First-principles data

BaSbO2Cl (P4/nmm, No. 129) | r2SCAN+rVV10 | volume 20 Å³/atom; vs experimental value: BaSbO2Cl (Cmcm): volume = 20.63 Å³/atom (diffraction)
SrAgBi (P6_3/mmc, No. 194) | r2SCAN+rVV10 | volume 30 Å³/atom; vs experimental value: volume = 29.10 Å³/atom (diffraction)
Rh2MnPb (Fm-3m) | r2SCAN meta-GGA | volume 16 Å³/atom; vs experimental value: volume = 15.41 Å³/atom (diffraction)
GdOSe (I4/mmm, No. 139) | r2SCAN meta-GGA | volume 20 Å³/atom
Rb2Pt3CdTl4 (P6/mmm, No. 191) | r2SCAN meta-GGA | volume 37 Å³/atom
NaTh4Ni4 (Pmmn, No. 59), spin-restricted | r2SCAN+rVV10 | volume 23 Å³/atom
SrNi3CuZn (P-6m2) | r2SCAN meta-GGA | volume 15 Å³/atom
barium azide (P2_1/m, No. 11) | r2SCAN meta-GGA | volume 16 Å³/atom
NiOsIr2 (P4/mmm) | r2SCAN meta-GGA | volume 13 Å³/atom
Y3PbC (Pm-3m) | r2SCAN+rVV10 | volume 23 Å³/atom
Na3ErCl6 (C2/m, No. 12) | r2SCAN meta-GGA | volume 26 Å³/atom; vs experimental value: Na3ErCl6 (P21/c): volume = 25.21 Å³/atom (diffraction)
AgCuO2 (C2/m, No. 12) | r2SCAN+rVV10 | volume 12 Å³/atom; vs experimental value: AgCuO2 (R-3m): volume = 12.39 Å³/atom (diffraction)
AcIr2P (Cmcm, No. 63) | r2SCAN meta-GGA | volume 19 Å³/atom
TaMoC2 (R-3m, No. 166) | r2SCAN+rVV10 | volume 11 Å³/atom
Ca2(PF6)2ClF (P-1, No. 2) | HSE06 hybrid DFT | volume 14 Å³/atom
Sr2ScSbO6 (C2/m) | GGA-PBEsol | volume 13 Å³/atom
PrIr4B4 (P4_2/n, No. 86) | r2SCAN meta-GGA | volume 13 Å³/atom
NbSeS2 (P2_1/m, No. 11) | optB86b-vdW | volume 19 Å³/atom
zinc hydroxide (P2_12_12_1, No. 19) | r2SCAN+rVV10 | volume 10 Å³/atom; vs experimental value: volume = 10.72 Å³/atom (298 K, diffraction)
CaScO(BO3) (Pnma, No. 62) | r2SCAN meta-GGA | volume 12 Å³/atom; vs experimental value: volume = 11.65 Å³/atom (296 K, diffraction)
Cs2SrTa2O7 (I4/mmm, No. 139) | r2SCAN meta-GGA | volume 16 Å³/atom
Pd2CuSb (Fm-3m, No. 225) | GGA-PBE | volume 16 Å³/atom
PdInGa (F-43m, No. 216) | GGA-PBEsol | volume 19 Å³/atom
ThGe(PO4)2 (Pc, No. 7), spin-restricted | r2SCAN meta-GGA | volume 13 Å³/atom
Na2ThH6 (P-62m, No. 189) | r2SCAN meta-GGA | volume 12 Å³/atom
HP1-silicon disulfide | r2SCAN meta-GGA | volume 24 Å³/atom; vs experimental value: SiS2 (I-42d): volume = 21.34 Å³/atom (diffraction)
Ba2Ag6S5 (P-1, No. 2) | r2SCAN+rVV10 | volume 23 Å³/atom
ordered Zr0.5Ti0.5Co (Fm-3m, No. 225) | r2SCAN meta-GGA | volume 15 Å³/atom
BaNiSn3 (I4mm) | GGA-PBE | volume 26 Å³/atom
Zr5Ir3Si (P63/mcm) | r2SCAN meta-GGA | volume 19 Å³/atom
LuPaAsTe2 (Cmcm, No. 63) | r2SCAN meta-GGA | volume 29 Å³/atom
lithium aluminum telluride (P-4m2, No. 115) | r2SCAN+rVV10 | volume 29 Å³/atom